formula; symmetry; system; experiment; functional; computed band gap [eV]
germanium(IV) selenide (GeSe2); I-42d; -; GeSe2 (amorphous): optical gap = 2.2 eV (optical absorption); GGA-PBE; 1.62
Ca4PSbO; I4mm; -; -; HSE06; 1.86
wurtzite GaP; P63mc; (11-20) surface, 5.8 Å film; GaP (P63mc): band gap = 2.19 eV (nanostructure, film, 10 K, photoluminescence excitation); HSE06@PBE; 1.82
ordered In0.5Ga0.5AlO3; R3; -; -; r²SCAN; 3.80
protactinium dicarbide (PaC2); I4/mmm; (001) surface, d_slab = 12.2 Å; -; LDA; 0.00
alpha-gallium(III) fluoride; -; -; band gap = 9.8 eV; PBE0@PBE; 7.67
β-anhydrous magnesium chloride; -; isolated sheet, 2 ML; bulk MgCl2 (R-3m): band gap = 9.2 eV; PW91; 5.93
Ga2NAs(11-20) surface; R3m; d_slab = 3.6 Å; -; PBE+D3(BJ); 0.64
Pt3MgN3F3; Pm; -; -; GGA-PBEsol; 0.00
BiSbSeTe2; Pm; isolated sheet, 1-layer-thick film; -; rev-vdW-DF2; 0.59
ordered Ba0.25Ca0.75TiO3; Im-3m; -; -; PBEsol+U; 2.14
wurtzite ZnSe; P63mc; (10-10) surface, 3.4 Å film; bulk ZnSe (wurtzite, P63mc): band gap = 2.8 eV (0 K, direct); GGA-PBEsol; 2.29